DFT results

When Ba2FeNbO6 [P4/mmm] (-3% biaxial strain in the (110) plane) is calculated with GGA-PBEsol (remark: not the ground state), the average volume per atom is 12.6 Å³ per atom.
We ran GGA-PBEsol on YInGa4Al2N8 [Pm] (+2.4% uniaxial strain along [100]) and found that its average volume per atom is 12.5 Å³ per atom.
We ran GFN1-xTB (tight binding) on aluminum phosphide (AlP) [R-3m] and found that its average volume per atom is 22.8 Å³ per atom.
When hafnium silicate (HfSiO4) [I41md] is calculated with CHGNet 0.3.0 (machine-learned potential), the average volume per atom is 10.3 Å³ per atom. Experiment gives HfSiO4 (I41/amd) a volume of 10.73 Å³/atom (diffraction).
When tungsten trisulfide (WS3) [P4/nmm] (at 3 gigapascals) is calculated with LDA, the average volume per atom is 25.0 Å³ per atom.
We ran r²SCAN on orthorhombic perovskite potassium niobate and found that its average volume per atom is 13.0 Å³ per atom. In the lab, it shows a volume of 12.94 Å³/atom (diffraction).
We ran PBE+U on PZT 50/50 (Pb2ZrTiO6) [I4/m] and found that its average volume per atom is 13.5 Å³ per atom.
We ran GGA-PBEsol on 2H-indium arsenide and found that its average volume per atom is 28.2 Å³ per atom. Measurements on InAs (F-43m) find a volume of 27.79 Å³/atom (diffraction).
When PbSnSeTe [P4/mmm] is calculated with GGA-PBE, the average volume per atom is 31.8 Å³ per atom.
When ordered MoS0.5Se1.5 [Pmn21] (-0.8% biaxial strain parallel to (001)) is calculated with MACE-MPA-0+D3(BJ) (machine-learned potential), the average volume per atom is 19.5 Å³ per atom.
We ran PBE+D3(BJ) on 3R-molybdenum disulfide (-3% biaxial strain parallel to (0001)) and found that its average volume per atom is 16.4 Å³ per atom. In the lab, unstrained MoS2 (R3m) shows a volume of 17.68 Å³/atom (diffraction).
We ran PET-OMat-S (machine-learned potential) on Nb4TiZrN6 [C2] (at 3 gigapascals) and found that its average volume per atom is 10.9 Å³ per atom.
When ordered Na0.5K0.5Cl [R-3m] is calculated with GGA-PBE, the average volume per atom is 27.5 Å³ per atom.
We ran PET-OMat-S (machine-learned potential) on Co3Ni3Cu2 [Pmm2] (+1% biaxial strain in the (100) plane) and found that its average volume per atom is 11.2 Å³ per atom.
We ran GGA-PBE on Pt2Ti2SiGe [P-4m2] (-1.6% biaxial strain parallel to (001)) and found that its average volume per atom is 17.3 Å³ per atom.
When Si4GeSn3 [Cm] is calculated with PET-MAD-S 1.6 (machine-learned potential), the average volume per atom is 25.6 Å³ per atom.
When Hf2GeTiO8 [Pmm2] is calculated with SevenNet-l3i5 (machine-learned potential), the average volume per atom is 10.9 Å³ per atom.
When willemite-II Si3N4 [I-43d] is calculated with r²SCAN, the average volume per atom is 9.5 Å³ per atom. As measured, Si3N4 (P63/m) has a volume of 10.40 Å³/atom (295 K, diffraction).
When ε-titanium hydride (+1% biaxial strain parallel to (110)) is calculated with PET-OMat-S (machine-learned potential), the average volume per atom is 7.2 Å³ per atom. In the lab, unstrained TiH2 (I4/mmm) shows a volume of 7.25 Å³/atom (diffraction).
We ran PET-MAD-S 1.6 (machine-learned potential) on CrB-type NiZr and found that its average volume per atom is 16.6 Å³ per atom. Measurements on NiZr (Cmcm) find a volume of 16.65 Å³/atom (diffraction).
We ran GGA-PBEsol on bismuth (Bi) [C2/m] and found that its average volume per atom is 32.3 Å³ per atom. In experiments on Bi (R-3m), the volume is 34.99 Å³/atom (4 K, diffraction).
When Mg3Mn4O7 [Immm] (-2.4% biaxial strain in the (100) plane) is calculated with rigid-ion Morse (force field), the average volume per atom is 10.0 Å³ per atom.
We ran PET-OMat-S (machine-learned potential) on NiFeP [Pm] and found that its average volume per atom is 11.0 Å³ per atom.
We ran PET-OMAD-S (machine-learned potential) on GaIn2PSb2 [P3m1] and found that its average volume per atom is 29.4 Å³ per atom.